{"compound": "MoF6 on beta-Si3N4 (0001) having 6.0 OH/nm² plus 6.0 NH/nm²", "system": "coverage 0.67 per nm², intact", "method": "RPBE-D3//r2SCAN+rVV10", "remark": "not checked against measurements; the surface is metastable, as it has a lower form; a bond of the surface opens", "E_ads (negative for stable adsorption) [eV]": -0.03}
{"compound": "diffusion of the interstitial O in bulk CsCl-type RuAl", "method": "DFT-PBEsol", "remark": "not checked against measurements", "migration barrier E_m [eV]": 1.38}
{"compound": "amorphous SiO2 with 4.1 OH per 100 Å² of surface", "system": "butyltrihydroxysilane adsorbed, 1.45 nm² cell", "method": "rev-vdW-DF2//r2SCAN+rVV10", "remark": "not checked against measurements; one patch of a glass that a learned potential made; the slab has a lower form", "molecular E_ads, negative for exothermic adsorption [eV]": -1.30}
{"compound": "gaseous SnFCl", "system": "name: chlorofluorotin", "method": "binary-encounter-Bethe (BEB) theory on Hartree-Fock orbitals with an ωB97M-V threshold", "remark": "not checked against measurements", "electron impact energy at maximum σ_ion [eV]": 72}
{"compound": "ZnInGaO4", "space_group": "R3m", "system": "Gd on Zn's site", "method": "DD-RSH-CAM + a hydrogenic model with r2SCAN's band mass", "remark": "the host's gap may be too wide; this method missed its lab check; 4f levels left out", "(+1/0) CTL above the VBM [eV]": 4.44, "(+1/0) CTL below the CBM [eV]": 0.03}
{"compound": "O vacancy with added 2 F near the interface of Si4O5N2 on Si(001)", "system": "0.3 Å into the amorphous Si4O5N2 from interface 1", "method": "HISS", "remark": "one site in one model; not checked against measurements", "energy of passivation with F2 molecules as the source or sink of atoms (E_F midway between the Si VBM and CBM, negative if exothermic) [eV]": -8.83, "passivation reaction energy (negative if exothermic) from 2 HF, releasing H2 (Fermi level at mid-gap of Si) [eV]": -2.75}
{"compound": "pyridine adsorbed on hydroxylated rutile SnO2(110), with 4.7 terminal OH and 4.7 bridging OH per nm²", "system": "coverage 0.78 per nm², intact", "method": "r2SCAN+rVV10", "surface deformation energy [eV]": 0.17, "distortion energy of the adsorbate, E_dist,ads [eV]": 0.01, "interaction energy between the deformed adsorbate and the deformed surface [eV]": -0.92, "nonlocal dispersion component of E_ads [eV]": -0.34}
{"compound": "Pt2Si (diplatinum silicide)", "space_group": "#139", "system": "(103) surface, outer planes as cut: Si/Pt/Pt/Si at depths of 0.0/0.4/1.3/1.8 Å, axes: 4.0 × 4.0 × 6.0 Å", "method": "RPBE//rev-vdW-DF2", "remark": "not checked against measurements", "work function φ [eV]": 4.72, "experimental value": "Pt2Si (I4/mmm): work function = 5.17 eV (photoemission in ultrahigh vacuum)"}
{"compound": "AlEt3 adsorbed on Ge(100)-(2×1), with one Cl on each dimer atom", "system": "coverage 0.78 per nm², reacted: split into AlC4H10Cl (with Cl from the surface, on Cl) and C2H5 (on Ge), 1 Al-C bond opened", "method": "RPBE-D3//r2SCAN+rVV10", "remark": "not checked against measurements; counts from the monomer, though the vapour can be largely dimers; other products may be lower", "reactive adsorption energy relative to the gas-phase molecule (negative = exothermic) [eV]": -1.78}
{"compound": "reaction HI* + O* → OH* + I* on Si-terminated TaSi2(10-12)", "method": "rev-vdW-DF2", "remark": "the surface itself rearranges", "r(I···H) of the scissile bond in the transition structure [Å]": 1.77, "r(H···O) of the newly forming bond in the transition structure [Å]": 1.44, "magnitude of the imaginary vibrational wavenumber at the saddle point, slab kept rigid [cm⁻¹]": 302, "net Bader charge on the adsorbate in the activated complex [e]": -1.38, "ZPE(TS) − ZPE(reactant state) [eV]": 0.00}
{"compound": "SiC (silicon carbide)", "space_group": "#216", "system": "knocked-on carbon atom, bonded to 4 Si, 184-atom cell at 0 K, kicked along [0.75 0.4 1], 54° from pointing at a bonded neighbour, on a line that passes 1.0 Å from the C atom 2.9 Å ahead", "method": "r2SCAN molecular dynamics", "remark": "not checked against measurements; from the kinematics of one head-on collision with a free atom", "minimum incident H ion energy to transfer the threshold displacement energy (any surviving defect) [eV]": 91.0, "minimum incident He ion energy to transfer the threshold displacement energy (any surviving defect) [eV]": 34.7, "minimum incident B ion energy to transfer the threshold displacement energy (any surviving defect) [eV]": 26.1, "minimum incident F ion energy to transfer the threshold displacement energy (any surviving defect) [eV]": 27.4, "minimum incident Ar ion energy to transfer the threshold displacement energy (any surviving defect) [eV]": 36.6, "minimum incident As ion energy to transfer the threshold displacement energy (any surviving defect) [eV]": 54.6}
{"compound": "Si-terminated HfSi(210) slab with CH3CH2CH2CH adsorbed (bulk axes b < c < a)", "method": "rev-vdW-DF2", "minimum bond length from adsorbed-species carbon to surface silicon [Å]": 1.91, "minimum bond length from adsorbed-species carbon to surface hafnium [Å]": 2.33, "minimum bond length from adsorbed-species hydrogen to surface hafnium [Å]": 2.13, "longest intra-adsorbate C-C bond length [Å]": 1.53, "C–H bond length in the adsorbate [Å]": 1.15}